1. Gd3AlO in P-4m2, no. 115, at 1.5 GPa: HSE06 magnetic moment per atom 0.00 Bohr magnetons per atom
2. NbPt3Se6Te2 in P3m1, no. 156: r²SCAN+D3(BJ) average DOS within approximately ±0.4 eV of the Fermi level 0.421 states/eV per atom
3. MnHgCl2 in C2/m, no. 12: SevenNet-0 (machine-learned potential) (remark: doubtful: it relaxed to a cell whose proportions differ from the given one's by over 8%) volume per atom 31.0 Å³ per atom
4. AlIn2N2P in P3m1: MACE-MPA-0 (machine-learned potential) formation enthalpy -0.26 eV per atom
5. Ta2FeSi2 in P4/mbm, no. 127: PBEsol G_VRH 128.9 GPa, VRH Young's modulus 325.6 GPa, c11 374.1 GPa, c12 177.9 GPa, c13 149.2 GPa, c33 362.3 GPa
6. L12 Ag3In, +1.2% uniaxial strain along [111]: HSE06 average DOS within approximately ±0.2 eV of the Fermi level 0.250 states/eV per atom, Fermi-surface average of vF 14.56 10⁵ m/s
7. ZrCuGe in P4/nmm, no. 129: PBEsol average DOS within approximately ±0.2 eV of the Fermi level 0.397 states/eV per atom
8. C20H8S2 in P2_1/c, no. 14: HSE06+D3(BJ) volume per atom 10.5 Å³ per atom; vs lab value: volume 10.75 Å³/atom (173 K, diffraction)
9. AgIn in Pm-3m, no. 221: r²SCAN volume per atom 20.7 Å³ per atom
10. SnPtO4 in P2/m, no. 10: SevenNet-l3i5 (machine-learned potential) (remark: doubtful) formation enthalpy -1.02 eV per atom
11. YCu3P2 in P-3m1, no. 164: r²SCAN a-axis lattice constant 3.953 Å, c-axis lattice parameter 6.598 Å, ρ 6.350 g/cm3, mean nearest-neighbour (NN) spacing 2.456 Å
12. Ti4FeAl5 in P4/mmm, no. 123: OFR2 volume per atom 15.0 Å³ per atom
13. Na2FeC5N6H4O3 in Pnnm, -3% biaxial strain in the (001) plane: LDA effective mass of electrons 8.54 m_e
14. PtFe4Ni3 in C2, no. 5: PBEsol shortest Pt nearest-neighbour distance 2.534 Å, maximum distance from Pt to its first-shell neighbors 2.589 Å
15. Fe4CoSn2 in R-3m, no. 166: SCAN+rVV10 magnetic moment per atom 1.68 Bohr magnetons per atom
16. KSbCl4 in C2/m, no. 12: SevenNet-0+D3(BJ) (machine-learned potential) minimum optical phonon frequency ω_min at the Γ point (imaginary modes negative) -116.5 cm⁻¹
17. Nb5Mn4Ru in P4/mmm, no. 123: revTPSS average DOS within approximately ±0.2 eV of the Fermi level 0.469 states/eV per atom
18. Nb4W2RuCu in R-3m: SevenNet-0 (machine-learned potential) G_VRH 21.85 GPa, VRH Young's modulus 63.28 GPa, c11 235.8 GPa, c12 184.6 GPa, c13 180.9 GPa, c33 251.9 GPa
19. C4H10N2Se4 in P21/c: rVV10 formation enthalpy -0.04 eV per atom
20. FePdCu2 in I-4m2, no. 119: HSE06 (remark: doubtful: it includes the strain energy of another functional's geometry) formation enthalpy -0.12 eV per atom
21. ordered Al0.25Ga0.75N in Amm2, no. 38: r²SCAN directionally averaged hole effective mass (harmonic mean) 0.687 m_e
22. VCrO2 in R-3m, no. 166, spins 120° spiral: PBEsol mean nearest-neighbour (NN) spacing 1.918 Å
23. RuCrAs2 in Pmc2_1, no. 26, on the lattice of RuCrP2: PBEsol+DMFT maximum dynamically screened moment of a d shell in the paramagnetic state 0.625 Bohr magnetons, largest instantaneous d-shell moment m_inst 1.983 Bohr magnetons, mass enhancement factor 1.533
24. TiMo2CrN4 in P3m1, no. 156: MACE-MPA-0 (machine-learned potential) formation enthalpy -0.69 eV per atom